We ran GGA-PBE on L12 MgAg$_{3}$ and found that its cell volume per atom is 18.0 Å³/atom. In the lab, MgAg3 (Pm-3m) shows a volume of 17.34 Å³/atom (diffraction).